Simulation summary

r2SCAN run on Ba2Ca4Ni intermetallic (space group I4/mmm, No. 139) finished: μ_0M_s = 0.015 T, electron spin polarisation at εF = 22 %
r2SCAN run on Sr5Zn2Al intermetallic (space group I4/mcm, No. 140) finished: μ_0M_s = 0.013 T, electron spin polarisation at εF = 29 %
r2SCAN run on ZrVNi (space group Amm2) finished: μ_0M_s = 0.059 T, electron spin polarisation at εF = -2 %
r²SCAN+rVV10 run on Ba4TaP4 (barium tantalum phosphide) (space group P42/nmc, No. 137) finished: μ_0M_s = 0.038 T, electron spin polarisation at εF = 55 %
r²SCAN+U run on RbWF6 (rubidium tungsten fluoride) (space group P-1, No. 2) finished: μ_0M_s = 0.091 T
r²SCAN+U+rVV10 run on Na3Fe2Cl8 (space group C2/m) finished: μ_0M_s = 0.33 T, electron spin polarisation at εF = -100 %
r2SCAN run on MnFeB2 (manganese iron boride) (space group Amm2, No. 38) finished: μ_0M_s = 1.55 T, electron spin polarisation at εF = -19 % [experimental value: MnFeB2 (alloy, Pnma): saturation moment per atom = 0.6816 μB (magnetometry)]
r2SCAN run on Mn17Fe12 intermetallic (space group I-43m, No. 217) finished: μ_0M_s = 0.18 T, electron spin polarisation at εF = -5 %
r2SCAN run on YbFe2Ge2 (ytterbium iron germanide) (space group I4/mmm, No. 139) finished: μ_0M_s = 0.72 T, electron spin polarisation at εF = -8 %
r²SCAN+U run on AgMnF5 (space group C2/c) finished: μ_0M_s = 0.36 T, electron spin polarisation at εF = 100 %
r2SCAN run on Fe3Co intermetallic (space group C2/m, No. 12) finished: μ_0M_s = 2.49 T, electron spin polarisation at εF = -28 % [experimental value: Fe3Co (phase not stated): saturation magnetisation = 2.504 T (298 K)]
r2SCAN run on Zr6ZnBi (space group Pm-3) finished: μ_0M_s = 0.079 T, electron spin polarisation at εF = 33 %
r2SCAN run on Ce2VCdAs2O2 (space group P-4m2) finished: μ_0M_s = 0.38 T, electron spin polarisation at εF = 100 %
r2SCAN run on TiMn2Fe (space group F-43m) finished: μ_0M_s = 0.44 T, electron spin polarisation at εF = -69 %
r2SCAN run on VCrPt6 intermetallic (space group P-6m2, No. 187) finished: μ_0M_s = 0.11 T, electron spin polarisation at εF = 28 %
r2SCAN run on CdRhF6 (space group R-3) finished: μ_0M_s = 0.11 T
r2SCAN run on MgV4Ru5 intermetallic (space group P4/mmm, No. 123) finished: μ_0M_s = 0.12 T, electron spin polarisation at εF = 57 %
r²SCAN+rVV10 run on CuMn5Te8 (space group F-43m) finished: μ_0M_s = 0.63 T, electron spin polarisation at εF = 100 %
r2SCAN run on SrPa2PuO8 (strontium protactinium plutonium oxide) (space group I-4m2, No. 119) finished: μ_0M_s = 0.29 T
r2SCAN run on La2Fe5Si4 (lanthanum iron silicide) (space group Fmmm, No. 69) finished: μ_0M_s = 0.15 T, electron spin polarisation at εF = -11 %
r2SCAN run on Ba4Ag3Te (barium silver telluride) (space group Pm, No. 6) finished: μ_0M_s = 0.017 T, electron spin polarisation at εF = -2 %
r2SCAN run on CuFeCr4S8 (space group F-43m) finished: μ_0M_s = 0.34 T [experimental value: Fe0.5Cu0.5Cr2S4 (alloy, F-43m): saturation moment per atom = 0.4571 μB (4 K, SQUID magnetometry)]
r2SCAN run on BaZnGa (space group P-6m2) finished: μ_0M_s = 0.030 T, electron spin polarisation at εF = -43 %
r2SCAN run on Ba2CaOsO6 (space group Fm-3m) finished: μ_0M_s = 0.16 T, electron spin polarisation at εF = 100 %
r2SCAN run on Cs6VF12 (cesium vanadium fluoride) (space group R-3, No. 148) finished: μ_0M_s = 0.022 T, electron spin polarisation at εF = -100 %
r2SCAN run on Fe2Ge (iron germanide) (space group I4/mmm, No. 139) finished: μ_0M_s = 1.60 T, electron spin polarisation at εF = -50 %
r2SCAN run on Ac3InGa5O14 (actinium indium gallium oxide) (space group P321, No. 150) finished: μ_0M_s = 0.036 T, electron spin polarisation at εF = -99 %
r2SCAN run on Sc4MgAg intermetallic (space group P4/mmm, No. 123) finished: μ_0M_s = 0.23 T, electron spin polarisation at εF = -14 %
r²SCAN+U run on CaLaNiO4 (calcium lanthanum nickel oxide) (space group I4mm, No. 107) finished: μ_0M_s = 0.13 T, electron spin polarisation at εF = 100 %
r²SCAN+U run on K4Co3F12 (potassium cobalt fluoride) (space group C2/m, No. 12) finished: μ_0M_s = 0.22 T
r2SCAN run on Ti4InN (titanium indium nitride) (space group Cmcm, No. 63) finished: μ_0M_s = 0.036 T, electron spin polarisation at εF = -1 %
r2SCAN run on Ba2ScGeO6 (space group Fm-3m, No. 225) finished: μ_0M_s = 0.089 T, electron spin polarisation at εF = -99 %